Within GGA-PBE, LiMn2S4 (space group I41/amd) (on the lattice of LiMn2Se4) is found to have a mean distance to the nearest neighbour of 2.500 Å and a mean distance from the S site to its 4 nearest neighbours of 2.510 Å.

CuCo (space group P$\bar{6}$m2) (uniaxial ε_[11$\bar{2}$0] = +2%, ε$_{⊥}$ = 0) was studied in GGA-PBEsol, where its magnetic moment equals 0.78 μB/atom.

InAgBr$_{2}$ (space group P$\bar{3}$m1) (+1.5% (0001) biaxial strain) was studied in GGA-PBE, where its strain normal to the (0001) plane equals -1.642 %.

TlSe-type thallium indium diselenide was studied in r²SCAN, where its lattice constant a equals 8.177 Å, its lattice constant c equals 6.905 Å, its density equals 6.865 g/cm³ and its mean distance to the nearest neighbour equals 2.831 Å. Measurements on it find a = 8.084, c = 6.844 Å (TlSe type, 298 K, X-ray powder diffraction) and a density of 7.18 g/cm³ (tetragonal, single crystal, 293 K).

ordered Ga$_{0.5}$Al$_{0.5}$As (space group R3m) (-0.8% (0001) biaxial strain) was studied in GGA-PBEsol, where its lattice constant a equals 3.980 Å, its lattice constant c equals 39.43 Å, its density equals 4.542 g/cm³, its mean distance to the nearest neighbour equals 2.443 Å, its shortest distance from Al to its first shell of neighbours equals 2.443 Å and its longest distance from Al to its first shell of neighbours equals 2.461 Å.

Within GW (G0W0 from PBE), tetragonal silicon disulfide is found to have a calculated smallest direct gap of 4.130 eV.

Within GGA-PBEsol, tungsten carbide (WC) (space group Cmcm) (-3.6% uniaxial deformation along [100]) is found to have a density of states within about 0.2 eV of the Fermi level of 0.407 states/eV per atom, a mean Fermi velocity of 7.485 10⁵ m/s, an energy relative to the unstrained cell of 24.14 meV/atom and a uniaxial stress, positive in tension of -19.48 GPa.

Within PBE+D3, K$_{3}$TeF (space group Pm$\bar{3}$m) (-2.4% (001) biaxial strain) (remark: doubtful) is found to have an energy relative to the unstrained cell of 5.662 meV/atom and a mean in-plane stress, positive in tension of -1.391 GPa.

Within PBE+D3(BJ), TaScO$_{2}$Te$_{2}$ (space group P3m1) is found to have a density of states within about 0.2 eV of the Fermi level of 0.662 states/eV per atom.

FeAuTe$_{2}$ (space group P$\bar{6}$m2) (under an applied pressure of 2 GPa) was studied in LDA, where its density equals 8.302 g/cm³, its mean distance to the nearest neighbour equals 2.548 Å and its mean distance from the Fe site to its first shell of neighbours equals 2.536 Å.

Within r²SCAN, Nb$_{2}$GaScO$_{8}$ (space group C222) (remark: doubtful) is found to have an electron effective mass of 0.53 m_e.

CoPt3Cu3 (space group Imm2) (+2.25% biaxial strain in the (001) plane) was studied in GGA-PBEsol, where its density of states within about 0.2 eV of the Fermi level equals 1.198 states/eV per atom, its spin polarisation near the Fermi level equals -42.72 %, its largest spin moment on one atom equals 1.758 μB, its energy relative to the unstrained cell equals 10.21 meV/atom and its mean in-plane stress, positive in tension equals 5.842 GPa.

Sn$_{2}$GeSe$_{6}$ (space group P$\bar{3}$1m) (under an applied pressure of 4.5 GPa) was studied in LDA (remark: without LO-TO splitting), where its highest zone-center phonon equals 255 cm-1.

CdZnSn2O6 (space group R3) was studied in GGA-PBEsol, where its density equals 6.956 g/cm³, its mean distance to the nearest neighbour equals 2.065 Å, its lattice constant a equals 5.415 Å, its lattice constant c equals 14.42 Å and its mean distance from the Sn site to its 6 nearest neighbours equals 2.092 Å.

AlCo$_{2}$VO$_{6}$ (space group R3) was studied in GGA-PBE (remark: doubtful), where its density of states within about 0.2 eV of the Fermi level equals 0.283 states/eV per atom, its spin polarisation near the Fermi level equals -92.29 % and its largest spin moment on one atom equals 2.327 μB.

Within HSE, CsCl-type TlI (space group Pm-3m) is found to have a calculated smallest direct gap of 2.403 eV. Experimentally, TlI (Cmcm) has a band gap of 2.79 eV.

A sheet of HfZrSnS6 (+1.2% biaxial strain in its plane) was studied in HSE, where its ionization potential equals 7.35 eV.

GaIn$_{2}$Cu$_{3}$Se$_{6}$ (space group P$\bar{4}$m2) was studied in PBE0, where its calculated band gap equals 1.45 eV.

scandium nitride (ScN) (space group Fm$\bar{3}$m) (under an applied pressure of 16 GPa) was studied in LDA, where its density of states within about 0.2 eV of the Fermi level equals 0.039 states/eV per atom.

Within GGA-PBEsol, YTaO4 (space group Cmc21) (at 10 GPa) is found to have a volume of 12.0 Å³/atom. Experimentally, YTaO4 (P2/c) at ambient pressure has a volume of 12.21 Å³/atom (diffraction).

Pb4C3Ge (space group R3m) was studied in rev-vdW-DF2, where its density equals 8.820 g/cm³, its mean distance to the nearest neighbour equals 2.369 Å, its lattice constant a equals 3.891 Å and its mean distance from the Pb site to its first shell of neighbours equals 2.351 Å.

ordered Na$_{0.5}$Li$_{0.5}$TaO$_{3}$ (space group R32) was studied in GGA-PBEsol, where its lowest optical phonon at the zone centre (negative if imaginary) equals -136.7 cm⁻¹.

Sn2Pb2SSe3 (space group Pm) (at 2 GPa) was studied in LDA, where its hole mass (harmonic mean over directions) equals 0.218 m_e.

Sn$_{2}$Cu$_{3}$Ag$_{3}$ (space group R3m) was studied in GGA-PBEsol, where its lattice constant a equals 4.518 Å, its lattice constant c equals 22.09 Å, its density equals 9.591 g/cm³ and its mean distance to the nearest neighbour equals 2.699 Å.